crystal & space group & system & experiment & functional & result \\
\hline
PtSn$_{2}$S$_{5}$Se & P3m1 & - & - & rVV10 & computed E$_{g}$ (direct) 0.967 eV \\
KNaCa$_{2}$Br$_{6}$ & R3 & - & - & HSE06 & computed E$_{g}$ (direct) 5.729 eV \\
33R-SiC & - & +3% equibiaxial strain in (0001), other strain components zero & unstrained SiC (cubic, F-43m): smallest direct gap 6.0 eV (300 K) & LDA & computed E$_{g}$ (direct) 3.050 eV \\
CaPbHf$_{2}$O$_{6}$ & Imm2 & - & - & RS-DDH+SOC & computed E$_{g}$ (direct) 4.669 eV \\
KNa$_{2}$Sb & Fm$\bar{3}$m & under biaxial strain of -1.6% in the (001) plane & KNa2Sb (cubic, AlCu2Mn type, Fm-3m): band gap 1.0 eV (p-type) & HSE06@PBE & computed E$_{g}$ (direct) 1.506 eV \\
Cd$_{2}$Si$_{2}$P$_{3}$Sb & C2 & - & - & TASK & computed E$_{g}$ (direct) 1.644 eV \\
NaBSiS$_{4}$ & I$\bar{4}$ & - & - & PBEsol & computed E$_{g}$ (direct) 3.467 eV \\
SbAsO4 & I41/a & - & - & LDA & computed E$_{g}$ (direct) 2.326 eV \\
rhombohedral BaTiO$_{3}$ & R3m & uniaxially strained by +1.5% along [11$\bar{2}$0] & unstrained BaTiO3 (tetragonal, P4mm): smallest direct gap 3.05 eV (single crystal, 298 K, from k^2 extrapolation, optical absorption edge) & r2SCAN & computed E$_{g}$ (direct) 3.060 eV \\
Sn4S2SeTe & R3m & on the lattice of Pb4S2SeTe & - & PBEsol & computed E$_{g}$ (direct) 0.213 eV \\
Ag$_{3}$AsO$_{4}$ & P$\bar{4}$3n & under biaxial strain of +2% in the (001) plane & unstrained Ag3AsO4 (P-43n): band gap 1.6 eV (powder) & HSE06 & computed E$_{g}$ (direct) 1.365 eV \\
CaHfN$_{2}$ & I4$_{1}$/amd & - & - & TASK & computed E$_{g}$ (direct) 0.961 eV \\
CsLiGeF$_{6}$ & P312 & - & - & RS-DDH & computed E$_{g}$ (direct) 11.82 eV \\
ScInS$_{2}$ & P6$_{3}$/mmc & under biaxial strain of -1.5% in the (0001) plane & - & r2SCAN & computed E$_{g}$ (direct) 1.731 eV \\
CaZnO$_{2}$ & R$\bar{3}$m & lattice parameters set to SrZnO$_{2}$ values & - & DD-r²SCANH & computed E$_{g}$ (direct) 5.375 eV \\
Y2ZrO5 & Cmcm & - & - & LC-ωPBE & computed E$_{g}$ (direct) 8.850 eV \\
Mg$_{3}$Zn$_{3}$S$_{2}$Se$_{4}$ & Cm & lattice parameters set to Cd$_{3}$Zn$_{3}$S$_{2}$Se$_{4}$ values & - & HSE06 & computed E$_{g}$ (direct) 2.816 eV \\
TaIrSi & F$\bar{4}$3m & uniaxially strained by -1.5% along [111] & - & WC & computed E$_{g}$ (direct) 1.292 eV \\
Al$_{3}$BP$_{3}$As & Pmm2 & under biaxial strain of -0.75% in the (001) plane & - & DD-RSH-CAM & computed E$_{g}$ (direct) 1.593 eV \\
MgHg$_{2}$Zn$_{3}$Se$_{6}$ & P3m1 & - & - & HSE06 & computed E$_{g}$ (direct) 1.154 eV \\
Cu2CdSiS2Te2 & C2 & -2% uniaxial strain along [001] & - & LDA & computed E$_{g}$ (direct) 0.662 eV \\
RbLiSeO4 & F-43m & - & - & HSE06 & computed E$_{g}$ (direct) 5.950 eV \\
Cu$_{2}$HgGeS$_{2}$Se$_{2}$ & Fmm2 & - & - & HSE06 & computed E$_{g}$ (direct) 0.890 eV; hole conductivity effective mass (directional harmonic mean) 1.208 m0 \\
chalcopyrite ZnSnAs2 & I-42d & -0.5% biaxial strain in the (001) plane & unstrained ZnSnAs2 (chalcopyrite, I-42d): band gap 0.73 eV (at Γ) & evGW@r²SCAN & computed E$_{g}$ (direct) 0.682 eV \\